## PdNi3Ge2Si2 (space group Pm), +1% biaxial strain in the (001) plane
PET-MAD-S 1.6 (machine-learned potential) results
strain-induced change in total energy: -6.643 meV/atom
average in-plane normal stress (+ tensile, − compressive): 2.029 GPa

## PdAu3 (space group I4/mmm), -1.5% uniaxial strain along [001]
EAM (force field) results
volume per atom: 16.4 A^3/atom

## TiO2 (space group P42/nmc), on the lattice of HfO2
BLYP results
remark: without LO-TO splitting
highest-frequency Γ mode without LO–TO splitting: 543 cm^-1
expt.: unstrained TiO2 (rutile, P42/mnm): highest zone-centre phonon = 826 cm⁻¹ (Raman)

## V2AlC MAX phase, +2% biaxial strain in the (0001) plane, other dimensions held
PBE results
density of states within about 0.2 eV of the Fermi energy: 0.606 states/eV per atom
strain-induced change in total energy: 11.32 meV/atom
average in-plane normal stress (+ tensile, − compressive): 7.430 GPa

## NbSiC2 (space group P63mc)
MACE-MPA-0 (machine-learned potential) results
volume per atom: 12.6 A^3/atom

## ordered Sn0.375Ge0.375Si0.25 (space group P3m1)
PBEsol results
volume per atom: 26.2 A^3/atom

## SrCaSi (space group Pnma)
PBE results
ρ_calc: 2.837 g/cm³
mean NN distance: 3.118 angstrom
lattice parameter along the a axis: 8.095 angstrom
unit-cell parameter b: 4.936 angstrom
length of lattice vector c: 9.128 angstrom
mean distance between the silicon site and the 9 closest atoms: 3.292 angstrom
expt.: a = 8.108, b = 4.944, c = 9.17 Å (single crystal, single-crystal X-ray diffraction, on the paper's own axes)

## ordered Ga0.25Al0.75N (space group P-43m)
SevenNet-l3i5 (machine-learned potential) results
calculated Vickers hardness (empirical relation): 16.12 GPa
longitudinal sound velocity vl (polycrystalline): 9.176 km/s
polycrystalline transverse sound velocity: 5.206 km/s
Debye temperature derived from elastic moduli: 777.4 K

## NiAs-type TiAs
PBE results
density of states within about 0.2 eV of the Fermi energy: 0.848 states/eV per atom
mean Fermi velocity ⟨vF⟩: 2.602 10⁵ m/s

## CuAu-ordered Ga0.5Al0.5N, -2% uniaxial strain along [001]
HSE06 results
calculated Eg (direct): 4.212 eV

## ordered Ba0.5Ca0.5TiO3 (space group P4/mmm), +3% biaxial strain in the (001) plane, other dimensions held
r²SCAN results
calculated band-gap energy: 2.08 eV

## PtSi (space group F-43m), at 12 GPa
LDA results
volume per atom: 17.7 A^3/atom
expt.: PtSi (Pnma) at ambient pressure: volume = 14.79 Å³/atom (diffraction)

## WAs (space group I41md)
MS2 results
ΔEf: 0.12 eV atom⁻¹

## MnSe2 (space group Pa-3), no spin
PBE results
calculated band-gap energy: 0.00 eV

## ZrS2 (space group Pca21)
PBEsol results
ΔEf: -1.55 eV atom⁻¹
expt.: ZrS2 (hexagonal, P-3m1): formation enthalpy = -577.4 kJ/mol (298 K)

## demicheleite-(Cl) (BiSCl) (space group Pnma), at 6 GPa
PBE+D3(BJ) results
electron band mass: 1.41 m0

## Ga2NAs (space group R3m), +1.5% uniaxial strain along [1-100], other dimensions held
PBEsol results
calculated band-gap energy: 0.00 eV

## ordered Zn3Ga0.5Al1.5O6 (space group Cm), +2% uniaxial strain along [001], other dimensions held
PBE results
calculated Eg (direct): 1.415 eV

## CdF2, 2D sheet, +1.6% uniaxial strain along a shortest lattice vector
PBE results
mean NN distance: 2.264 angstrom
thickness between the outermost atoms: 1.979 angstrom
shortest F–X distance (X in the first shell): 2.264 angstrom
d_max from F to its first coordination shell: 2.290 angstrom
in-plane transverse strain: -0.594 %

## CdMnO2 (space group R3m)
MACE-MPA-0 (machine-learned potential) results
remark: not the ground state
bulk modulus B: 91 GPa

## TiWTaC3 (space group P3m1), -1.5% biaxial strain in the (0001) plane
PET-MAD-S 1.6 (machine-learned potential) results
volume per atom: 10.4 A^3/atom

## Cs2TlFeF6 (space group Fm-3m)
PBE+U results
ΔEf: -2.75 eV atom⁻¹

## YInN2 (space group C2/m)
LDA results
remark: doubtful
hole effective mass mh* harmonically averaged over directions: 0.494 m0

## CoNiGe2 (space group Pmc21), +0.5% uniaxial strain along [010]
MACE-MPA-0 (machine-learned potential) results
strain-induced change in total energy: 0.095 meV/atom
tension-positive uniaxial stress: 0.443 GPa